DFT results

* TiNb4Ge3 (I4/mcm, no. 140): PET-OMAD-S (machine-learned potential) (remark: without LO-TO splitting) highest optical phonon frequency at Γ 329 cm⁻¹
* IrIn2 (Fm-3m, no. 225), In_i^0, 24-atom supercell: HSE06 electronic DOS in a window of about ±0.4 eV centered on the Fermi energy 0.332 states/eV per atom
* BiSF (Pnma), neutral H interstitial, 24-atom cell, from the pure elements: r2SCAN+D3(BJ) formation energy 1.6 eV
* ScInS3, V_S^0 (next to 2 In and 1 Sc) in a sheet, 20-atom supercell: HSE06 calculated widest band gap in the vicinity of the Fermi level 2.064 eV, calculated HOMO-LUMO energy gap ΔE_HL 2.064 eV
* Pd5Ag2 (C2/c, no. 15), (001) facet, 10.7 Å slab: LDA calculated E_g 0.0 eV
* Pt7Cu (Fm-3m, no. 225), Sn_Pt (next to 2 Cu and 10 Pt), substituted fraction x = 1/28: PBEsol (remark: doubtful) substitution energy E_sub -1.1 eV
* SrWO4 (C2/c, no. 15), Fe_W, substituted fraction x = 1/4: evGW0@r2SCAN calculated widest band gap in the vicinity of the Fermi level 4.626 eV, calculated HOMO-LUMO energy gap ΔE_HL 4.626 eV
* HfGa2-type TiAl2, Hg_Al (next to 6 Al and 6 Ti), substituted fraction x = 1/16: mBEEF (remark: doubtful: it includes the strain energy of another functional's geometry) substitution energy E_sub 0.6 eV
* Fe2CoNiGe8 (Immm, no. 71): r2SCAN electronic DOS in a window of about ±0.4 eV centered on the Fermi energy 0.270 states/eV per atom, spin polarisation in the vicinity of the Fermi level 32.49 %, max. atomic spin moment m_s 1.066 μB, energy of mixing ΔE_mix (reference states: FeCoGe4 and FeNiGe4, both in space group Cmmm) 2.579 meV per atom
* cubic perovskite SrFeO3 (Pm-3m, no. 221): HSE06 electronic DOS in a window of about ±0.4 eV centered on the Fermi energy 0.080 states/eV per atom, spin polarisation in the vicinity of the Fermi level 98.74 %, max. atomic spin moment m_s 3.638 μB [experimental value: ordered moment = 2.96 μB (cubic perovskite, single crystal, for Fe, 2 K, single-crystal neutron diffraction)]
* Mg2RhAu4 (I4/mmm, no. 139), Au_Mg^0, relative to the pure elements, supercell of 28 atoms: r2SCAN formation energy 1.7 eV
* VPt (P4/mmm, no. 123), (101) facet, 19.8 Å slab: r2SCAN average distance from each atom to its closest neighbor 2.652 angstrom, film thickness (nucleus to nucleus) 17.62 angstrom, separation of the closest pair of atoms 2.608 angstrom
* ZrTi3Au4 (P4mm, no. 99), Hf_Zr, substituted fraction x = 1/4: r2SCAN+SOC substitution energy E_sub 0.0 eV
* Fe3Al2 (Fdd2, no. 43), (100) facet, 6.4 Å slab: HSE06 (remark: doubtful: it includes the strain energy of another functional's geometry) γ_surf 1.7 J m⁻²
* La2PoH4 (R-3m, no. 166), I_Po, substituted fraction x = 1/4: BEEF-vdW (remark: doubtful: it includes the strain energy of another functional's geometry) substitution energy E_sub -0.1 eV
* WMoS2Te2 (Pm, no. 6), P_Te (site 2 of 4), substituted fraction x = 1/8: r2SCAN+rVV10 substitution energy E_sub 0.5 eV
* body-centered tetragonal In: rSCAN electronic DOS in a window of about ±0.4 eV centered on the Fermi energy 0.479 states/eV per atom
* In2PAs (Pmn21), (100) surface, 6.3 Å film: HSE06 E_vac − E_CBM 4.3 eV
* PdF5 (C2/c), neutral F interstitial, 36-atom cell: vdW-DF3-opt1 electronic DOS in a window of about ±0.4 eV centered on the Fermi energy 0.764 states/eV per atom
* Ti3Rh (Cmcm, no. 63), Nb_Ti (site 1 of 2), substituted fraction x = 1/24: r2SCAN a-axis length 6.393 angstrom, lattice parameter b 8.881 angstrom, lattice constant c 4.409 angstrom, average distance from the dopant site to its 14 nearest neighbors 2.912 angstrom, lattice volume change on a per-atom basis 0.224 %
* FeOs3In12 (Amm2, no. 38): AM05 volume per atom 22 Å³/atom
* CuInHfO4 (Pmc21, no. 26), V_Hf^0, relative to the pure elements, supercell of 28 atoms: r2SCAN-L (remark: doubtful: it includes the strain energy of another functional's geometry) formation energy 9.0 eV
* LiScPdSn (F-43m, no. 216): M06-SX calculated widest band gap in the vicinity of the Fermi level 0.626 eV, calculated HOMO-LUMO energy gap ΔE_HL 0.626 eV
* SrZn (Pnma): PBEsol E_f -0.2 eV/atom
* MgCdZn8Te10 (P1), neutral Te vacancy (site 9 of 10), 40-atom cell, from the pure elements: MACE-MPA-0+D3(BJ) (machine-learned potential) formation energy 3.1 eV
* Ba2CdS3 (Pnma, no. 62), Sr_Ba (10-fold site), substituted fraction x = 1/16: vdW-DF3-opt1 (remark: doubtful: it includes the strain energy of another functional's geometry) substitution energy E_sub 0.2 eV
* Zr2Zn3 (Fdd2), (100) surface, 9.3 Å film: PET-OMAD-S (machine-learned potential) γ_surf 1.8 J m⁻²
* NbMnCoGa (F-43m, no. 216), (110) facet, 4.2 Å slab: HISS (remark: doubtful) E_vac − E_CBM 4.2 eV
* La6Pd3PtGe4 (C2, no. 5): r2SCAN E_f -1.0 eV/atom
* In5AsSb4 (Cm, no. 8), V_Sb^0 (site 2 of 2), relative to the pure elements, supercell of 30 atoms: HSE06 (remark: doubtful: it includes the strain energy of another functional's geometry) formation energy 2.8 eV
* La2PdAgGe2 (P-6m2, no. 187), (11-20) facet, 8.8 Å slab: HISS electronic DOS in a window of about ±0.2 eV centered on the Fermi energy 0.627 states/eV per atom
* Rb2PuCl6 (P-3m1, no. 164), Bi_Pu, doped with 16.7% bismuth: PBEsol+U (remark: doubtful: the moment doesn't fit the electron count, so bands are partly filled on this k-mesh) net spin magnetisation per cell 20.47 μB, max. atomic spin moment m_s 3.991 μB